DFT results

Compound; Symmetry; System; Method; Remark; Result; observed
Cu2InGaO4; #164; -; MACE-MPA-0+D3(BJ) (machine-learned potential); -; bulk modulus 132 GPa; -
BaZnAsF; P4/nmm; (100) surface, 8.4 Å film; DFT-HSE06; -; computed band gap 1.78 eV; -
MgCdS2; #160; -; DFT-PBE; -; "lattice constant a 4.112 Å; lattice constant c 20.10 Å"; -
β-silicon nitride; #176; neutral interstitial oxygen, 28-atom supercell; HSE06@PBE; -; "computed widest gap near the Fermi level 5.418 eV; computed gap between filled and empty levels 5.418 eV"; undoped Si3N4 (amorphous): band gap 5.0 eV (298 K)
SnPtSe4; -; free-standing 2D crystal; DFT-PBEsol; -; "lattice constant a 3.754 Å; lattice constant b 6.486 Å; mean distance to the nearest neighbour 2.539 Å; height between the outermost atoms 3.000 Å; mean distance from Se to its 3 nearest neighbours 2.602 Å"; -
C14 Laves phase TiFe2; #194; -; SCAN; doubtful; "density of states within about 0.4 eV of the Fermi level 0.678 states/eV per atom; spin polarisation near the Fermi level -20.87 %; largest spin moment on one atom 2.397 μB"; ordered moment 1.4 μB (for Fe, the largest, on the 6h site, at 4 K)
indium monosulfide; #194; free-standing 2D crystal, layer count 1; PBEsol+D3; -; electron affinity 4.60 eV; -
PdPb2(101) surface; #140; 8.9 Å thick film; DFT-PBEsol; -; density of states within about 0.2 eV of the Fermi level 0.560 states/eV per atom; -